Simulation summary

crystal; space group; system; method; remark; result; measured
SrNb₂Si₂C; P4/mmm; -; SOGGA11; -; cell volume per atom 18.5 Å^3/atom; -
Cd₂HgZnSe₃S; Pmm2; +1.2% equibiaxial strain in (001); PET-MAD-S 1.6 (machine-learned potential); -; "strain energy per atom 1.133 meV per atom; average in-plane stress (tensile positive) 0.567 GPa"; -
NbCrCo; Imma; at 12 GPa; optB88-vdW; -; DOS within ~0.2 eV of EF 1.317 states/eV per atom; -
CoCu₂In₂; P3m1; -; GGA-PBEsol; -; "unit cell dimension a 4.137 Å; c lattice constant 5.347 Å; density ρ 8.709 g/cc; mean nearest-neighbour (NN) spacing 2.514 Å; shortest center-to-vertex distance in the In coordination polyhedron 2.533 Å; distance from In to its farthest first-shell neighbor 3.066 Å"; -
BaIr₂Ni; R3m; -; MACE-MPA-0 (machine-learned potential); -; ΔHf -0.13 eV per atom; -
HfMoCu; P4/nmm; -; PET-OMat-S (machine-learned potential); -; "C44 74.18 GPa; Hill-averaged Poisson ratio 0.301; longitudinal wave speed cL in a polycrystal 4.773 km/s; polycrystalline transverse sound velocity 2.548 km/s; Debye temperature (elastic) 334.2 K"; -
Ni₆Zn₂C; Fm3̄m; -; PET-OMat-S (machine-learned potential); -; ΔHf -0.19 eV per atom; -
In₂AlGa₃N₆; P1; -; MACE-MPA-0 (machine-learned potential); -; "VRH shear modulus G 79.85 GPa; Hill Young's modulus EH 202.9 GPa; Hill-averaged Poisson ratio 0.271; calculated Vickers hardness (empirical relation) 12.06 GPa; longitudinal wave speed cL in a polycrystal 6.522 km/s; polycrystalline transverse sound velocity 3.657 km/s"; -
AcScSeO₆; P312; -; mTASK; -; electron effective mass 0.86 m0; -
Na₃Ag₂F₄Br; Cm; -; r2SCAN+D3(BJ); -; electron effective mass 0.47 m0; -
ZrVSi₂O₇; C2; -; CHGNet 0.3.0 (machine-learned potential); -; bulk modulus 124 GPa; -
GeSi₂; Imma; -2% equibiaxial strain in (001); GGA-PBEsol; -; "unit cell dimension a 3.818 Å; lattice parameter b 11.44 Å; c lattice constant 5.584 Å; density ρ 3.507 g/cc; mean nearest-neighbour (NN) spacing 2.348 Å; shortest center-to-vertex distance in the Si coordination polyhedron 2.332 Å"; -
CaAu₂AgZn₂; P3̄m1; -3% equibiaxial strain in (0001); GGA-PBEsol; without LO-TO splitting; highest Γ-point phonon frequency 211 1/cm; -
Ta₄Rh₄Ga₂BiSb; I4̄; -; r²SCAN; -; cell volume per atom 18.8 Å^3/atom; -
La₄NiGa₃; Pmm2; -; WC; doubtful: it includes the strain energy of another functional's geometry; ΔHf -0.47 eV per atom; -
Mo₂RhCu; Pmmm; -; r²SCAN; -; "density ρ 10.60 g/cc; mean nearest-neighbour (NN) spacing 2.618 Å; unit cell dimension a 2.682 Å; lattice parameter b 3.969 Å; c lattice constant 5.273 Å; average of the 12 shortest interatomic distances from the Cu site 2.703 Å"; -
MgYScIn; F-43m; -; GGA-PBEsol; -; "DOS within ~0.2 eV of EF 0.780 states/eV per atom; average electron speed at the Fermi level 2.572 10⁵ m/s; VRH shear modulus G 31.79 GPa; Hill Young's modulus EH 81.24 GPa; C11 75.65 GPa; C12 53.48 GPa"; -
BiInSb₂Te₆; Imm2; -; PET-OMAD-S (machine-learned potential); -; cell volume per atom 31.0 Å^3/atom; -
SrTa₂S₅O; Cm; uniaxial strain ε = +1% along [001]; HSE; -; calculated minimum direct band gap 2.119 eV; -
AlB2P3; P3m1; at 8 GPa; PET-OMAD-S (machine-learned potential); -; cell volume per atom 13.3 Å^3/atom; -
FrKF₂; R3̄m; -1.2% equibiaxial strain in (0001); r²SCAN; -; "frequency of the lowest Γ-point optical mode (negative values denote imaginary frequencies) 66.77 1/cm; average high-frequency dielectric constant 2.284; static refractive index n(0) averaged over directions 1.511; birefringence n∥ − n⊥ relative to the optic axis -0.034"; -
LaScSe₂; P4/mmm; -; r²SCAN; -; "density ρ 5.648 g/cc; mean nearest-neighbour (NN) spacing 2.924 Å; unit cell dimension a 4.146 Å; c lattice constant 5.847 Å; average of the 6 shortest interatomic distances from the La site 2.929 Å"; -
Rb₂KTlBr₄; P2/m; -; N12; -; static relative permittivity 8.5; -
B1 barium monotelluride; -; +1.5% equibiaxial strain in (001); PET-MAD-S 1.6+D3(BJ) (machine-learned potential); -; cell volume per atom 44.0 Å^3/atom; unstrained BaTe (Fm-3m): volume 42.62 Å³/atom (diffraction)
α-ditantalum carbide; -; [112̄0], [11̄00] shear strain component = +1.2%; r²SCAN; doubtful; average electron speed at the Fermi level 4.537 10⁵ m/s; -
Sr₂Zn₃Ge; Pmm2; -; GGA-PBEsol; -; cell volume per atom 24.2 Å^3/atom; -
L12 TiPd3; Pm-3m; -; GGA-PBEsol; -; ΔHf -0.67 eV per atom; TiPd3 (P63/mmc): formation enthalpy -260 kJ/mol (powder, direct synthesis calorimetry)
TiTaGaC; P3̄m1; -1.5% equibiaxial strain in (0001); MACE-MPA-0 (machine-learned potential); -; frequency of the lowest Γ-point optical mode (negative values denote imaginary frequencies) 73.30 1/cm; -
CaHfN₂; I4̄2d; -; MS-B86bl; -; electron effective mass 0.46 m0; -
HfV₃Ru₄; P4/mmm; -; HSE; doubtful; ΔHf -0.55 eV per atom; -
YPt₃P; P4mm; -3% equibiaxial strain in (001); HSE; -; "DOS within ~0.2 eV of EF 0.281 states/eV per atom; strain energy per atom 32.18 meV per atom; average in-plane stress (tensile positive) -10.71 GPa"; -
Na₂YBiTe₃Se; Pm; -1% equibiaxial strain in (010); GGA-PBEsol; -; "frequency of the lowest Γ-point optical mode (negative values denote imaginary frequencies) 39.79 1/cm; average high-frequency dielectric constant 9.662; static refractive index n(0) averaged over directions 3.108"; -